Computed values

crystal, symmetry, case, functional, remark, result, measured
SO2, P212121, -, HSE06+BSE, -, binding energy E_bind of the lowest momentum-direct exciton 3.613 eV; EX (lowest bright state) 3.309 eV, -
K3AgCl4, "Cmmm, orthorhombic", same cell size and shape as K3NaCl4, G0W0+BSE, -, binding energy E_bind of the lowest momentum-direct exciton 1.599 eV; index of refraction at 589 nm (excitons included) 1.695, -
Rb2SeCl6, "Fm-3m, cubic", -, HSE06+BSE, -, binding energy E_bind of the lowest momentum-direct exciton 1.064 eV; EX (lowest bright state) 2.709 eV, -
Sc2PbTiO6, "R3, rhombohedral", +1.2% equibiaxial strain in (0001), HSE06+BSE, -, binding energy E_bind of the lowest momentum-direct exciton 0.620 eV; EX (lowest bright state) 3.326 eV; index of refraction at 589 nm (excitons included) 2.467, -
LaSeCl, "F-43m, cubic", -, G0W0+BSE, doubtful, binding energy E_bind of the lowest momentum-direct exciton 0.685 eV; EX (lowest bright state) 3.666 eV; absorption edge at α = 10 μm⁻¹ 3.524 eV; reflectivity at 589 nm 18.34 %; n(589 nm) 2.498, -
KZn2BO3Cl2, R32, +1.5% biaxial strain in the (0001) plane, HSE06+BSE, -, binding energy E_bind of the lowest momentum-direct exciton 1.111 eV; EX (lowest bright state) 4.808 eV; index of refraction at 589 nm (excitons included) 1.678, -
Mg3ZnO4, "P3m1, trigonal", +0.75% equibiaxial strain in (0001), HSE06+BSE, -, binding energy E_bind of the lowest momentum-direct exciton 0.656 eV; EX (lowest bright state) 3.186 eV; index of refraction at 589 nm (excitons included) 1.872, -
LuCoH6, "R-3m, rhombohedral", "+2.25% biaxial strain parallel to (0001), zero out-of-plane strain", HSE06+BSE, doubtful, binding energy E_bind of the lowest momentum-direct exciton 0.518 eV, -
anticotunnite lithium oxide, -, -0.8% [100] uniaxial strain, HSE06+BSE, -, binding energy E_bind of the lowest momentum-direct exciton 0.923 eV; EX (lowest bright state) 6.628 eV; index of refraction at 589 nm (excitons included) 1.794, "unstrained Li2O (Fm-3m): refractive index = 1.644 (at 589 nm, handbook value)"
AsPO4, Cmcm, -, HSE06+BSE, -, binding energy E_bind of the lowest momentum-direct exciton 1.008 eV; EX (lowest bright state) 4.608 eV; index of refraction at 589 nm (excitons included) 1.959, -
rock-salt SrO, Fm-3m, -0.5% uniaxial strain along [110], HSE06+BSE, -, binding energy E_bind of the lowest momentum-direct exciton 0.431 eV; EX (lowest bright state) 4.436 eV; index of refraction at 589 nm (excitons included) 2.070, "unstrained SrO (Fm-3m): refractive index = 1.802 (long-wavelength limit, n infinity)"
NaK2I3, "I4/mmm, tetragonal", -, HSE06+BSE, -, binding energy E_bind of the lowest momentum-direct exciton 0.655 eV; EX (lowest bright state) 4.015 eV; index of refraction at 589 nm (excitons included) 1.989, -
ilmenite-type NaNbO3, R-3, -2% biaxial strain in the (0001) plane, HSE06+BSE, -, binding energy E_bind of the lowest momentum-direct exciton 1.270 eV; EX (lowest bright state) 4.637 eV; index of refraction at 589 nm (excitons included) 2.113, -
ScAlF6, Fm-3m, on the lattice of YAlF6, HSE06+BSE, -, binding energy E_bind of the lowest momentum-direct exciton 3.083 eV; EX (lowest bright state) 5.896 eV; index of refraction at 589 nm (excitons included) 1.487, -
RaSnCl6, "R-3, rhombohedral", -, HSE06+BSE, -, binding energy E_bind of the lowest momentum-direct exciton 1.404 eV; EX (lowest bright state) 3.047 eV; index of refraction at 589 nm (excitons included) 1.995, -
Nb2W2O11, "R-3m, rhombohedral", -, HSE06+BSE, -, binding energy E_bind of the lowest momentum-direct exciton 0.694 eV; EX (lowest bright state) 3.095 eV; index of refraction at 589 nm (excitons included) 2.277, -
scheelite strontium tungstate, -, +0.75% [110] uniaxial strain, HSE06+BSE, -, binding energy E_bind of the lowest momentum-direct exciton 1.805 eV; EX (lowest bright state) 4.592 eV; index of refraction at 589 nm (excitons included) 1.947, "unstrained SrWO4 (scheelite, I41/a): refractive index = 1.9157 (single crystal, at 435.8 nm, along c, minimum deviation prism)"
Rb2SeSO5, "P1, triclinic", -, G0W0+BSE, -, binding energy E_bind of the lowest momentum-direct exciton 2.503 eV; EX (lowest bright state) 4.923 eV; index of refraction at 589 nm (excitons included) 1.576, -
K2NaNbO4, I-4, -, HSE06+BSE, -, binding energy E_bind of the lowest momentum-direct exciton 1.413 eV; EX (lowest bright state) 4.363 eV; index of refraction at 589 nm (excitons included) 1.738, -
Ba2LaBiO6, "R-3, rhombohedral", -, HSE06+BSE, doubtful, binding energy E_bind of the lowest momentum-direct exciton 0.747 eV; index of refraction at 589 nm (excitons included) 2.207, -
CsI, Fm-3m, -, HSE06+BSE, -, binding energy E_bind of the lowest momentum-direct exciton 0.731 eV; EX (lowest bright state) 4.084 eV; index of refraction at 589 nm (excitons included) 1.901, CsI (Pm-3m): refractive index = 1.8 (at 589 nm)
ZnHfO3, "R-3, rhombohedral", -, G0W0+BSE, -, binding energy E_bind of the lowest momentum-direct exciton 0.606 eV; EX (lowest bright state) 5.549 eV; index of refraction at 589 nm (excitons included) 2.102, -
thallium hexafluoroantimonate (TlSbF6), "R-3m, rhombohedral", -, HSE06+BSE, -, binding energy E_bind of the lowest momentum-direct exciton 2.075 eV; EX (lowest bright state) 4.178 eV; index of refraction at 589 nm (excitons included) 1.745, -
silver tetracyanoborate (AgBC4N4), "P-43m, cubic", +2.25% [111] uniaxial strain, HSE06+BSE, -, binding energy E_bind of the lowest momentum-direct exciton 1.871 eV; EX (lowest bright state) 4.284 eV; index of refraction at 589 nm (excitons included) 1.677, -